Computed values

PBEsol run on Pt2HgTe3 (P-3m1) (remark: doubtful) finished: formation energy = -0.31 eV per atom
PBEsol run on SnSi₂Ge₃(100) surface (I-4m2), slab thickness 6.1 Å, H-passivated finished: conduction band minimum below the vacuum level = 3.47 eV
MACE-MPA-0 (machine-learned potential) run on MoWB8 (P-1) finished: volume per atom = 8.6 Å³ per atom
optB88-vdW run on RuVO4 (Cmmm), (100) surface, 13.0 Å film finished: DOS near E_F (about ±0.2 eV) = 0.547 states/eV per atom
PBE+D3 run on ordered Mg₀.₅Zn₀.₅O (R-3m) finished: calculated band gap = 2.36 eV [observed: Mg0.5Zn0.5O (alloy, P63mc): band gap 4.5 eV (film)]
LDA run on Ba₄Hf₂ZrPbO₁₂ (I4/mmm) (remark: doubtful: it includes the strain energy of another functional's geometry) finished: ΔH_mix relative to Ba₂HfPbO₆ (P4/mmm) and Ba₂HfZrO₆ (P4/mmm) = -9.320 meV atom⁻¹
r²SCAN run on AlBAs₂(11-20) surface (R3m), film 3.7 angstroms in thickness (remark: doubtful: it includes the strain energy of another functional's geometry) finished: specific surface energy = 0.51 J/m2
SevenNet-l3i5 (machine-learned potential) run on Th₂AsPTe₂ (P-4m2) finished: elastic Debye temperature θ_D = 185.4 K
MACE-MPA-0 (machine-learned potential) run on YScN₂ (P4/mmm), C-on-N substitution (CN) (next to 4 Sc and 2 Y), 1/16 substitution finished: substitution energy = 3.24 eV
PBEsol run on GaS, Bi substituting for S in a sheet, 1 in 18 finished: highest spin moment of any atom = 0.203 μB
MACE-MPA-0 (machine-learned potential) run on InSi₂TaO₈ (I-4m2), Cd-on-In substitution (CdIn), 1/4 substitution finished: substitution energy = 2.08 eV
BLYP run on PdNi₅Al₆(001) surface (C2/m), film 18.4 angstroms in thickness finished: work function φ = 4.08 eV
PBE run on ordered Sc₀.₅In₀.₅N (Amm2), neutral missing In atom (VIn) (site 3 of 3), 24-atom supercell (remark: doubtful) finished: net spin magnetization integrated over the cell = 0.286 μB, highest spin moment of any atom = 0.051 μB
PBE run on HfSnO₄(100) surface (Cmmm), film 13.6 angstroms in thickness finished: VBM depth below vacuum = 7.46 eV
LDA run on ordered SnS₀.₅Se₀.₅ (Amm2) (remark: doubtful: the k-points may have missed a band edge, or a crossing of bands) finished: calculated minimum direct energy gap = 0.809 eV
RPBE run on BaS₂ (C2/c), neutral O at an interstitial site (Oᵢ), supercell of 24 atoms, under sulfur-rich conditions (remark: doubtful: it includes the strain energy of another functional's geometry) finished: formation energy E_f = -0.86 eV
BLYP run on MgInAl₂Si₂ (Pmn2₁), Sb-on-Si substitution (SbSi) (next to 4 Al, 2 In and 3 Mg), 1/8 substitution finished: DOS near E_F (about ±0.4 eV) = 0.332 states/eV per atom
MACE-MPA-0 (machine-learned potential) run on AlAs (I-4m2), neutral missing Al atom (VAl), in-plane strain: -1% biaxial, plane: (001), cell size: 32 atoms, μ_Al at the Al-rich limit finished: formation energy E_f = 3.29 eV
r²SCAN run on TlBS₃ (P2₁/c) finished: smallest interatomic separation = 1.905 angstrom
PBEsol run on Ga₂Se₃(0001) surface (R-3c), film 8.8 angstroms in thickness finished: calculated minimum direct energy gap = 0.719 eV [observed: bulk Ga2Se3 (α, sphalerite, F-43m): smallest direct gap 2.1 eV]
PBE run on TiW2 (Fmmm) finished: a-axis length = 3.175 angstrom, lattice constant b = 4.526 angstrom, c-axis length = 13.51 angstrom, density = 14.22 g/cm³, average nearest-neighbor distance = 2.742 angstrom, smallest interatomic separation = 2.731 angstrom
HSE06@PBE run on CsTlSnCl6 (F-43m) finished: calculated band gap = 3.83 eV
LDA run on cubic Rb₂SnI₆ finished: K_0 = 24 GPa
LDA run on LiF, (001)-oriented film, approximately 10 Å thick, with Na on the outermost Li sites finished: VBM depth below vacuum = 6.44 eV
r²SCAN run on Cd₅HgS₅Se (P31m), As-on-S substitution (AsS) (next to 4 Cd), As doping level: 20% finished: calculated largest gap near E_F = 0.766 eV, calculated energy separation between the highest filled and lowest empty states = 0.000 eV
PBEsol run on ordered Sc₀.₅Al₀.₅N, (11-20)-oriented film, slab thickness ca. 8 Å, Miller indices {110} in the underlying cubic lattice, Ga substitution at the outermost Al positions finished: average nearest-neighbor distance = 2.046 angstrom, thickness excluding van der Waals radii = 6.138 angstrom, nearest-neighbour distance from a substitution site to the rest of the slab = 2.018 angstrom
PBE+D3(BJ) run on Bi2InSbS2Te4 (Pm), sheet, 2 layers (remark: doubtful) finished: conduction band minimum below the vacuum level = 4.38 eV
r²SCAN run on HfZr₃Ti₂N₆ (Amm2), O-on-N substitution (ON) (site 5 of 6), O doping level: 16.7% finished: a-axis length = 4.481 angstrom, lattice constant b = 4.476 angstrom, c-axis length = 13.51 angstrom, ⟨d_NN⟩ (dopant site, 6-fold coordination) = 2.290 angstrom, volumetric strain based on volume per atom = 0.140 %
PBE0@PBE run on alpha-PbF₂(010) surface (Pnma), film 7.7 angstroms in thickness finished: VBM depth below vacuum = 8.05 eV
PET-OMat-S (machine-learned potential) run on 4H-SiC(10-10) surface, slab thickness 10.7 Å, H-passivated finished: surface energy γ relative to the bulk crystal and gas-phase H₂ = -0.168 J/m2
PBEsol run on 1H-CaAlSi (P-6m2), (11-20) surface, 4.2 Å film (remark: doubtful: it includes the strain energy of another functional's geometry) finished: specific surface energy = 1.13 J/m2
PW91 run on Cd4HgTe5 (R3m), (11-20) surface, 6.9 Å film (remark: doubtful: it includes the strain energy of another functional's geometry) finished: specific surface energy = 0.26 J/m2